Simulation summary

When a (0001)-oriented surface of Mo₂Ti₃ (R3̄m) (film thickness 4.6 Å) is calculated with r2SCAN+SOC, the calculated band gap is 0.00 eV.

We ran DFT-HSE06 on Ti₂In₂O₇ (C2/m) and found that its calculated band gap is 4.88 eV.

We ran DFT-PBEsol on the (11-20) surface of PdNiCu2 (R-3m) (3.9 Å film) and found that its calculated band gap is 0.00 eV.

When AlWMoNb₃ (Cm) is calculated with r2SCAN-L, the calculated band gap is 0.00 eV.

When a (110)-oriented surface of V₂Ta₃C₅ (I4/mmm) (film thickness 6.5 Å) is calculated with DFT-HSE06, the calculated band gap is 0.00 eV.

When Tl₃Rb₃Cl₂Br₄ (Cm) is calculated with DFT-HSE06, the calculated band gap is 4.07 eV.

When a (110) film of LaCoPdP2 (about 8 Å thick ({100} on the underlying tetragonal axes), with Fe for the outermost Co) is calculated with DFT-HSE06, the calculated band gap is 0.00 eV.

When PbBiO2Cl (Cmcm) is measured, the optical gap is 2.45 eV (at an unstated temperature, by diffuse reflectance, on a powder). We ran HSEsol on the (110) surface of PbBiO2Cl (Cmcm) (20.4 Å film) and found that its calculated band gap is 3.14 eV.